Compound  Symmetry  Functional  Remark  Magnetic moment per atom [μB per atom]  observed
Ce₃Ga₃Ge₂O₁₀S₃  P6̄2c, #190  B3LYP  -  0.14  -
EuMg₂Sb₂  P3̄m1, #164  r2SCAN+D4  in its own antiferromagnetic order  0.00  saturation moment per atom 1.4 μB (trigonal CaAl2Si2-type, single crystal, in a saturating field, 1.8 K, isothermal magnetization up to 5.5 T)
CuHg(SeO₃)₂  P2₁/c, #14  r2SCAN+D3  in its own antiferromagnetic order  0.00  -
Heusler Ni₂NbAl  -  r2SCANh  -  0.00  -
GGG (Gd₃Ga₅O₁₂)  -  AM05  in its own antiferromagnetic order  0.00  -
CuFeSe2  P-42m  B3LYP  in its own antiferromagnetic order  0.00  -
tephroite (Mn₂SiO₄)  -  HSE06+D3  D3 may have made this false; in its own antiferromagnetic order  0.00  -
La₄Cu₆MnS₁₀  P1̄, #2  DFT-PBE  -  0.24  -
C15b ZrNi₅  -  DFT-PBE  -  0.10  -
tetragonal Mo₅Si₃  I4/mcm, #140  optB88-vdW  -  0.00  -
tetragonal Fe₂B  -  rev-vdW-DF2  -  1.17  saturation moment per atom 1.27 μB (extrapolated to 0 K)
MnGeP₂  I4̄2d, #122  revTPSS  in its own antiferromagnetic order  0.00  -
B20 FeGe  -  r2SCAN+D3  in its own antiferromagnetic order  0.00  saturation moment per atom 0.5 μB (B20, bulk, field-saturated helimagnet)
L12 LuPt₃  Pm3̄m, #221  LAK  -  0.00  -
UN  Fm3̄m, #225  DFT-r2SCAN  in its own antiferromagnetic order  0.00  -
ε-FeSi  -  RPBE  -  0.00  FeSi (phase not stated): saturation moment per atom 0.1 μB (5 K, disordered alloy, per Fe atom, magnetisation measurements)